DFT results

MgZn2S3 (Cmc2_1, no. 36), bands: hse06, direction: fastest, kelvin: 300, field: 100, length: 50, mass: 0.22, screening: 0.09 | ensemble Monte Carlo (on r2SCAN's valleys corrected by HSE06, with an input set by hand) (remark: with an input chosen by hand) | mean electron velocity over the first 50 nm of travel (E = 100 kV/cm) 1.497 10⁷ cm/s | longitudinal electron mobility (∥ E, Monte Carlo) 310 cm²/Vs
NaMgPS4 (I-4, no. 82) | HSEsol | low-frequency dielectric constant 7
NiMn2V3(PO4)6 (R3) | r2SCAN+U | largest atom-resolved magnetic moment 4.34 Bohr magnetons | saturation magnetization 0.08 T | magnetic energy difference ΔE = E_other − EFM (lowest-energy other order) -2 meV per magnetic atom
Sc2GeSe (R-3m, no. 166) | DFT-r2SCAN | product λ⟨ω²⟩ of EPC constant and mean square phonon frequency in r2SCAN, with any SOC correction 79 meV² | ω_log 21.8 meV
scheelite-type PbWO4 | r2SCAN+rVV10 | calculated electronic band gap 3.5 eV [experiment: band gap 4.7 eV (thermoluminescence and photocurrent)]
BaSrMgP2 (Cmc2_1, no. 36), (011) facet | r2SCAN+rVV10 | specific surface energy 0.8 J/m^2
AsTeS2 (P1, no. 1) | r2SCAN+rVV10 | atomic volume 29 Å^3/atom
LaNi5Ge2 (Immm, no. 71), (013) facet, nonmagnetic calculation | DFT-r2SCAN | E_vac − EF 3.9 eV
TlSr2BiO6 (C2/m, no. 12) | DFT-HSE06 | calculated electronic band gap 1.0 eV
Y3InS6 (R3) | strained cells' stresses (r2SCAN) | P-wave modulus M as provided to AMSET 112 GPa
MgGeAs2 (I-42d, no. 122) | vdW-DF-cx | volumetric mass density 4.14 g/cc | formation energy ΔEcp relative to the most competing phases 35 meV/atom
double perovskite La2MgTiO6 | DFT-r2SCAN | low-frequency dielectric constant 32 [experiment: static permittivity 27.6 (complex perovskite, at microwave frequency)]